Simulation summary

formula & method & V/N [Å³/atom] & experiment \\
\hline
α-TiO & MACE-MPA-0 (machine-learned potential) & 10.9 & volume = 10.80 Å³/atom (diffraction) \\